With PET-MAD-S 1.6 (machine-learned potential), we obtain for monoclinic Ag3 Au1 La3 Sn4 (Cm) a bulk modulus of 64 GPa.

With MACE-MPA-0 (machine-learned potential), we obtain for orthorhombic B4 Co1 Mn1 (Pmm2) (remark: doubtful: it relaxed to a cell whose proportions differ from the given one's by over 8%) a bulk modulus of 226 GPa.

Calculations on orthorhombic Ba1 Nb1 O6 Sr1 Ti1 (Pmmm) with SevenNet-0 (machine-learned potential) yield a bulk modulus of 160 GPa.

With GFN1-xTB (tight binding), we obtain for WHfMo2S5Se3 (Pm) (remark: doubtful: it relaxed to a cell whose proportions differ from the given one's by over 8%) a bulk modulus of 48 GPa.

With PET-OMat-S (machine-learned potential), we obtain for monoclinic Al3 As2 Ga2 In1 P4 (Cm) a bulk modulus of 70 GPa.

Calculations on trigonal Cu1 S2 Zn1 (P3m1) with PET-MAD-S 1.6 (machine-learned potential) yield a bulk modulus of 81 GPa.

Calculations on cubic Cd1 Li4 P4 Zn3 (P4̄3m) with PET-OMAD-S+D3(BJ) (machine-learned potential) yield a bulk modulus of 75 GPa.

Calculations on trigonal C9 Ge1 Si5 Sn3 (P31m) with SevenNet-0 (machine-learned potential) yield a bulk modulus of 184 GPa.

Calculations on monoclinic Cd4 Mg1 O6 Zn1 (Cm) with MACE-MPA-0 (machine-learned potential) yield a bulk modulus of 132 GPa.

Calculations on B4P3N (Pm-3m) with MACE-MPA-0 (machine-learned potential) yield a bulk modulus of 171 GPa.

With MACE-MPA-0 (machine-learned potential), we obtain for monoclinic Al1 As3 Ga4 Sb2 (Cm) a bulk modulus of 55 GPa.

With PET-OMAD-S (machine-learned potential), we obtain for Mg2AlIn3S8 (R-3m) a bulk modulus of 70 GPa.

Calculations on rhombohedral Al3 As3 Ga2 Sb2 (R3m) with PET-OMat-S (machine-learned potential) yield a bulk modulus of 54 GPa.

Calculations on rhombohedral Cd1 S3 Te2 Zn4 (R3m) with Stillinger-Weber (force field) yield a bulk modulus of 91 GPa.

Calculations on Sc9AlIn2N12 (C2/m) with PET-OMat-S+D3(BJ) (machine-learned potential) yield a bulk modulus of 207 GPa.

With PBEsol, we obtain for trigonal C6 Ge1 Sn5 (P31m) a bulk modulus of 142 GPa.

Calculations on trigonal Li5 Na1 Sb2 (P3m1) with LDA yield a bulk modulus of 30 GPa.

Calculations on YNbO4 (P2/c) with MACE-MPA-0+D3(BJ) (machine-learned potential) yield a bulk modulus of 151 GPa.

With PET-OMat-S (machine-learned potential), we obtain for HfTa2Ge2Si4 (C222) a bulk modulus of 160 GPa.

Experimentally, O4 Ti1 Zr1 (columbite-type (alpha-PbO2), disordered cations, Pbcn) has a bulk modulus of 144 GPa (ceramic, 300 K, high-pressure x-ray diffraction). With PBEsol, we obtain for orthorhombic O4 Ti1 Zr1 (Pmc2₁) a bulk modulus of 42 GPa.

With Stillinger-Weber (force field), we obtain for tetragonal Cd1 S2 Zn1 (P4̄m2) a bulk modulus of 74 GPa.

With PBEsol, we obtain for tetragonal Lu2 Nb1 O16 Si4 Ta1 (P4̄m2) a bulk modulus of 223 GPa.

Calculations on trigonal S1 Se2 Te3 Zn6 (P31m) with Stillinger-Weber (force field) yield a bulk modulus of 84 GPa.

As measured, AgGaTe2 (I-42d) has a bulk modulus of 41.21 GPa (powder). Calculations on AgGaTe2 (I-42d) with WC yield a bulk modulus of 52 GPa.

With r²SCAN, we obtain for cubic Cd4 S1 Se3 (P4̄3m) a bulk modulus of 54 GPa.

Calculations on rhombohedral Al2 Cs2 O1 S3 (R3̄m) with PBE yield a bulk modulus of 44 GPa.

With PET-MAD-S 1.6 (machine-learned potential), we obtain for rhombohedral Li2 N8 Pt3 S1 (R3̄m) a bulk modulus of 154 GPa.

With PET-MAD-S 1.6 (machine-learned potential), we obtain for Cu2InGaSe4 (I-42m) a bulk modulus of 62 GPa.

Calculations on monoclinic Mo1 S2 Se2 W1 (Pm) with rVV10 yield a bulk modulus of 54 GPa.

Experimentally, BaSe (Fm-3m) has a bulk modulus of 36 GPa (rock-salt). Calculations on rock-salt BaSe with PBEsol+D3 yield a bulk modulus of 41 GPa.

With Stillinger-Weber (force field), we obtain for Hg2Zn3S4Se (Imm2) a bulk modulus of 74 GPa.

With PBEsol, we obtain for Mg6SiSnGe (Imm2) a bulk modulus of 51 GPa.